{"compound": "tetragonal CoZnSe2", "space_group": "I-42d", "system": "transition: Néel", "method": "PBE+U linear response, mean field", "linear-response MFA antiferromagnetic transition temperature T_N [K]": 253}
{"compound": "rhombohedral PtBa2I2", "space_group": "R-3m", "method": "r²SCAN+rVV10", "crystal density [g/cm3]": 5.72, "decomposition energy (negative if stable) [meV/atom]": 179, "atomization energy per atom [eV per atom]": 4.12}
{"compound": "hexagonal AlScCO", "space_group": "P63mc", "experiment": "AlScCO (R-3m): volume 11.55 Å³/atom (293 K, diffraction)", "method": "r2SCAN meta-GGA", "average volume per atom [Å3/atom]": 11.6}
{"compound": "hexagonal AlPtHf", "space_group": "P63/mmc", "method": "r2SCAN meta-GGA", "crystal density [g/cm3]": 13.00, "decomposition energy (negative if stable) [meV/atom]": 117, "atomization energy per atom [eV per atom]": 6.21, "density of states at the Fermi level [per eV per atom]": 0.39}
{"compound": "trigonal Nb4Hf3Ba8O24", "space_group": "P-3m1", "method": "HSE06 hybrid DFT", "average volume per atom [Å3/atom]": 14.4}
{"compound": "Bi2Te3", "space_group": "Pnma", "experiment": "Bi2Te3 (tellurobismuthite, R-3m): band gap 0.15 eV", "method": "DFT (PBE)", "computed E_g [eV]": 0.59}
{"compound": "cubic ScLiRb2F6", "space_group": "Fm-3m", "method": "HSE06 hybrid DFT", "computed smallest direct band-gap energy E_g,dir [eV]": 9.40}
{"compound": "RbNbO2", "space_group": "P63/mmc", "method": "r²SCAN+rVV10", "crystal density [g/cm3]": 6.50, "decomposition energy (negative if stable) [meV/atom]": 90, "atomization energy per atom [eV per atom]": 5.59}
{"compound": "hexagonal Mn3Ge2Sb", "space_group": "P63/mmc", "method": "r2SCAN meta-GGA", "total magnetic moment per atom [Bohr magnetons per atom]": 1.63}
{"compound": "hexagonal Cr3V3BP2", "space_group": "P-62m", "method": "r2SCAN meta-GGA", "highest magnetic moment on any atom [μ_B]": 0.19, "magnetic polarization J [T]": 0.01, "Fermi-level spin polarization magnitude [%]": 30}
{"compound": "orthorhombic LiAs2F7", "space_group": "Imm2", "method": "r²SCAN+rVV10", "crystal density [g/cm3]": 3.55, "atomization energy per atom [eV per atom]": 3.79}
{"compound": "tetragonal MoSm2SiO8", "space_group": "I-4m2", "method": "a learned potential, quasi-harmonic to first order, on a structure that the potential relaxed and DFT didn't", "thermal expansion coefficient along the c axis at room temperature from a machine-learned potential [×10⁻⁶ K⁻¹]": 7.0}
{"compound": "monoclinic Al3Tl2Rb2F13", "space_group": "C2/m", "method": "a learned potential, on a structure that the potential relaxed and DFT didn't", "V_MLIP (MLIP-relaxed geometry, not DFT-relaxed) [Å3/atom]": 15.02, "MLIP formation energy (MLIP-relaxed structure, no DFT relaxation) [eV per atom]": -3.339, "ΔE_MLIP vs. competing phases (MLIP-relaxed, not DFT-relaxed) [meV/atom]": 24}
{"compound": "monoclinic AuCs3F6", "space_group": "C2/m", "method": "DFT (PBEsol)", "formation energy [eV per atom]": -2.09}
{"compound": "Sr4As2O", "space_group": "I4/mmm", "method": "AFQMC on cohesion (with the RPA's size correction)", "cohesive energy from auxiliary-field quantum Monte Carlo [eV per atom]": 3.98, "correlation fraction of the cohesive energy (E_coh^corr/E_coh) [%]": 37}
{"compound": "triclinic K2CS3·2H2O", "space_group": "P1", "method": "HSE06 hybrid DFT", "computed smallest direct band-gap energy E_g,dir [eV]": 2.83}
{"compound": "beta-chromium(III) phosphate", "space_group": "Cmcm", "method": "DFT (PBE)", "total magnetic moment per atom [Bohr magnetons per atom]": 0.00}
{"compound": "Mo2NF5", "space_group": "P4/mmm", "method": "r2SCAN meta-GGA", "formation energy [eV per atom]": -2.27}
{"compound": "cubic TiRa2PoO6", "space_group": "Fm-3m", "method": "r²SCANh", "average volume per atom [Å3/atom]": 15.1}
{"compound": "tetragonal Nb3Ba2RbO10", "space_group": "P4/mmm", "method": "r2SCAN meta-GGA", "formation energy [eV per atom]": -3.04}
{"compound": "tetragonal Bi2AgO2I3", "space_group": "P4/nmm", "method": "r²SCAN+rVV10", "crystal density [g/cm3]": 7.64, "decomposition energy (negative if stable) [meV/atom]": 15, "atomization energy per atom [eV per atom]": 3.17}
{"compound": "monoclinic gallium orthophosphate", "space_group": "P21/c", "experiment": "GaPO4 (α-quartz homeotype, P3121): density 3.57 g/cm³ (single crystal, 298 K)", "method": "DFT (PBE)", "crystal density [g/cm3]": 5.15, "decomposition energy (negative if stable) [meV/atom]": 365, "atomization energy per atom [eV per atom]": 4.84}
{"compound": "monoclinic ZnMgO2", "space_group": "Cm", "method": "HSE06 hybrid DFT", "formation energy [eV per atom]": -2.13}
{"compound": "rhombohedral MnHgO3", "method": "r2SCAN meta-GGA", "modulus of rigidity [GPa]": 94, "Young's modulus [GPa]": 244}